Computed values

With DFT (PBE), we obtain for the (0 0 1) surface plane of HfTi2N3 (space group Immm) (9.2 Å slab) (remark: doubtful: it includes the strain energy of another functional's geometry) a specific surface energy of 2.60 J/m^2.

With r2SCAN+SOC, we obtain for substitutional tellurium on the phosphorus site (Te_P) in Ga2NP (space group P3m1) (1/9 substitution) (remark: doubtful: it includes the strain energy of another functional's geometry) a substitution energy E_sub of 1.78 eV.

Calculations on RuIr (space group Pmmn) with revPBE (remark: doubtful: it includes the strain energy of another functional's geometry) yield a formation energy of -0.03 eV atom⁻¹.

With SevenNet-0 (machine-learned potential), we obtain for a neutral lithium interstitial defect (Li_i) in anti-Ruddlesden-Popper Ca4Sb2O (space group I4/mmm) (35-atom cell, chemical potentials of the pure elements) a defect formation energy of -0.34 eV.

Calculations on a two-dimensional crystal of TaMo3Se5S3 with DFT (PBE) yield a calculated E_gap of 0.00 eV.

With DFT (PBEsol), we obtain for Hg2STe (space group R3m) a near-Fermi-level density of states (DOS, window half-width ≈ 0.4 eV) of 0.081 states/eV per atom.

With DFT (PBEsol), we obtain for FeB4 (space group Pnnm) a formation energy of -0.21 eV atom⁻¹.

Calculations on a neutral zirconium monovacancy (V_Zr) (site 2 of 2) in HfZr3O8 (space group Amm2) (24-site supercell) with DFT (PBEsol) (remark: doubtful) yield a total magnetization of the cell of 4 μ_B.

With hybrid DFT (HSE06), we obtain for substitutional cadmium on the aluminum site (Cd_Al) in InGa2AlO6 (space group R3) (1/4 substitution) a calculated widest DOS gap near the Fermi level E_F of 3.309 eV, a calculated highest occupied to lowest unoccupied eigenvalue gap of 0.000 eV, a total magnetization of the cell of 1 μ_B and a maximum local spin moment of 0.144 μ_B.

With PBE+D3(BJ), we obtain for Ga3Al2As2P3 (space group Cm) (remark: doubtful) a CBM effective mass of 0.26 mₑ.

With HSE06@PBE, we obtain for the (11-20) surface plane of ZrSiC2 (space group R3m) (9.9 Å slab) a calculated E_gap of 1.50 eV.

With DFT (r2SCAN), we obtain for the (11-20) surface plane of Co2PtNi2 (space group R3m) (3.9 Å slab) a work function Φ of 4.65 eV.

Calculations on a two-dimensional crystal of Al5GaSe3S3 with PBE+D3 (remark: doubtful) yield a conduction band minimum below the vacuum level of 3.55 eV.

With WC, we obtain for a neutral silicon monovacancy (V_Si) (4-fold site) in RuPdSi4 (space group R-3m) (24-atom cell, chemical potentials of the pure elements) (remark: doubtful: it includes the strain energy of another functional's geometry) a defect formation energy of 1.22 eV.

Calculations on L12 PdAu3 (space group Pm-3m) with DFT (PBEsol) yield an alloy formation energy referenced to the Fm-3m phases of gold and palladium of -50.74 meV atom⁻¹.

Calculations on a sheet of ZrSSe (space group P3m1) (1 layer) with PET-OMAD-S+D3(BJ) (machine-learned potential) yield a cleavage energy of 0.71 J/m^2.

Calculations on Ti5C2N3 (space group R-3m) with DFT-LDA yield a near-Fermi-level density of states (DOS, window half-width ≈ 0.4 eV) of 0.325 states/eV per atom.

With DFT (PBEsol), we obtain for TaW2Mo2C5 (space group P3m1) a near-Fermi-level density of states (DOS, window half-width ≈ 0.4 eV) of 0.294 states/eV per atom.

With DFT (PBEsol), we obtain for Pd3Pt2NiSiGe2 (space group Pm) a formation energy of -0.57 eV atom⁻¹.

With HSE06@PBE, we obtain for a sheet of MoSeS (space group C2/m) (1 layer) a calculated minimum direct band gap of 2.194 eV.

With DFT (r2SCAN), we obtain for AlIn2GaAs3P (space group Cm) a volume per atom of 24.8 Å^3/atom.

With rev-vdW-DF2, we obtain for the (010) surface of TaW3 (space group Cmmm) (6.8 Å film) a near-Fermi-level density of states (DOS, window half-width ≈ 0.2 eV) of 0.862 states/eV per atom.

With vdW-DF2, we obtain for CdHfO3 (space group R3c) a calculated E_gap of 2.13 eV.

With PET-OMAD-S (machine-learned potential), we obtain for Al8P6SbAs (space group R3m) a G_Hill of 36.49 GPa, a Young's modulus E in the Hill approximation of 94.32 GPa, a stiffness matrix element C11 of 130.1 GPa, a stiffness matrix element C12 of 53.17 GPa, a stiffness matrix element C13 of 42.35 GPa and a stiffness matrix element C33 of 146.2 GPa.

With DFT (r2SCAN), we obtain for NaSn2As2 (space group C2/m) a calculated E_gap of 0.00 eV. In experiments on NaSn2As2 (R-3m), the band gap is 0 eV (metallic, no gap).

Calculations on orthorhombic BaCl2 (space group Pnma) with HSE06@PBE yield a calculated widest DOS gap near the Fermi level E_F of 6.321 eV and a calculated highest occupied to lowest unoccupied eigenvalue gap of 6.321 eV.

Calculations on a (10-10) surface slab of TiS (slab thickness of about 8 Å) with RPBE yield a near-Fermi-level density of states (DOS, window half-width ≈ 0.2 eV) of 1.179 states/eV per atom.

Calculations on RbRu2Ge2 (space group Fddd) with MACE-MPA-0 (machine-learned potential) yield a formation energy of -0.06 eV atom⁻¹.

With rigid-ion Morse (force field), we obtain for the (0 0 1) surface plane of high-temperature clinoenstatite (MgSiO3) (space group C2/c) (5.0 Å slab) a specific surface energy of 1.49 J/m^2.

Calculations on the (0 0 1) surface plane of rock-salt KCl (15.6 Å slab) with AM05 (remark: doubtful) yield a calculated minimum direct band gap of 3.631 eV. As measured, bulk KCl (Fm-3m) has a band gap of 8.4 eV (direct).

Calculations on the (111) surface of AcH2 (space group Fm-3m) (10.1 Å film) with DFT-LDA yield a near-Fermi-level density of states (DOS, window half-width ≈ 0.2 eV) of 0.215 states/eV per atom.

Calculations on the (0 0 1) surface plane of scheelite HfGeO4 (10.6 Å slab) with DFT (PBEsol) yield a VBM depth below vacuum of 7.40 eV.